compound, space group, case, theory, remark, result, measured
Si2As2O, Cmc21, -, HSE06@PBE, -, calculated band gap 1.7 eV, -
La2CdMoO6, R-3, -1% biaxial strain in the (0001) plane, DFT-PBEsol, -, strain normal to the (0001) plane 1.066 %, -
SnSi7, P-43m, -, DFT-PBE, -, calculated smallest direct gap 0.223 eV, -
InAl2N3, P3m1, -, DFT-PBEsol, -, volume 12 Å³ per atom, -
BiVS4, P2/m, lattice fixed to that of BiVSe4, PBE+D3(BJ), -, net moment 0.0 μB per atom, -
Hf3NbO8, P4/mmm, -, DFT-PBE, -, shear modulus (Hill average) 104.6 GPa; Young's modulus (Hill average) 275.4 GPa; elastic constant C11 385.2 GPa; elastic constant C12 252.9 GPa; elastic constant C13 114.6 GPa; elastic constant C33 510.4 GPa, -
PbZnTe2, R3m, -, PET-OMAD-S (machine-learned potential), -, energy of formation -0.2 eV per atom, -
RuCo2Ag, P3m1, -, DFT-PBE, -, density 10.10 g/cm³; mean distance to the nearest neighbour 2.513 Å; lattice constant a 2.671 Å; lattice constant c 8.693 Å; mean distance from the Ru site to its 12 nearest neighbours 2.699 Å, -
YScAl2O6, P-3m1, -, DFT (r2SCAN), -, lattice constant a 3.334 Å; lattice constant c 11.48 Å; density 4.264 g/cm³; mean distance to the nearest neighbour 1.921 Å; shortest distance from Y to its first shell of neighbours 2.224 Å; longest distance from Y to its first shell of neighbours 2.224 Å, -
ilmenite-type ZnSnO3, R-3, "+3% biaxial strain in the (0001) plane, other dimensions held", DFT-PBEsol, -, "energy relative to the unstrained cell 25.55 meV/atom; mean in-plane stress, positive in tension 11.45 GPa", -
TlInTe5, C2, -, DFT-PBEsol, -, volume 33 Å³ per atom, -
ZrTe2, P-3m1, +0.75% equibiaxial strain in (0001), LDA (VWN), -, density of states within about 0.2 eV of the Fermi level 0.336 states/eV per atom; mean Fermi velocity 5.150 10⁵ m/s, -
TaWTiN3, P-62c, -, DFT (r2SCAN), doubtful: it includes the strain energy of another functional's geometry, energy of formation -1.2 eV per atom, -
InGa3Al2N6, P3m1, +2.4% equibiaxial strain in (0001), WC, -, calculated smallest direct gap 0.984 eV, -
beta-cristobalite-type GeO2, I-42d, -, r2SCAN+D3(BJ)-ATM, -, lowest optical phonon at the zone centre (negative if imaginary) 153.3 cm⁻¹; mean electronic relative permittivity 2.649; long-wavelength refractive index (mean over directions) 1.628; birefringence (extraordinary less ordinary index) 0.009, "GeO2 (P42/mnm): electronic permittivity = 4.4 (along c); GeO2 (amorphous): refractive index = 1.571; GeO2 (hexagonal, P3121): size of the birefringence = 0.04"
TiPtTe4, P2/m, -, PBE+D3(BJ), -, volume 25 Å³ per atom, -
SnSiO4, Cmmm, -0.75% equibiaxial strain in (001), hybrid DFT (HSE06), -, calculated band gap 3.8 eV, -
alpha-Sn, Fd-3m, +1% biaxial strain in the (001) plane, LAK, -, "density of states within about 0.2 eV of the Fermi level 0.040 states/eV per atom; energy relative to the unstrained cell 1.477 meV/atom; mean in-plane stress, positive in tension 0.594 GPa", -
Cs2LiLuCl6, R-3m, "under uniaxial strain of +2.4% in the [11-20] direction, other dimensions fixed", HSE06@PBE, -, calculated band gap 6.8 eV, -
Y2InGaO6, P-6m2, -, DFT-PBE, -, hole mass (harmonic mean over directions) 1.216 m_e, -
1T-TaSe2, -, -1% equibiaxial strain in (0001), rev-vdW-DF2, -, strain normal to the (0001) plane 0.597 %, -
Ru3Ir, P-3m1, +1% equibiaxial strain in (11-20), PET-OMat-S (machine-learned potential), -, "energy relative to the unstrained cell 5.392 meV/atom; mean in-plane stress, positive in tension 6.103 GPa", -
MnFePd3Ni3, P4mm, -1% equibiaxial strain in (001), MACE-MPA-0 (machine-learned potential), -, volume 13 Å³ per atom, -
ScAlN2, R-3m, -, DFT-PBEsol, doubtful: it includes the strain energy of another functional's geometry, energy of formation -1.7 eV per atom, -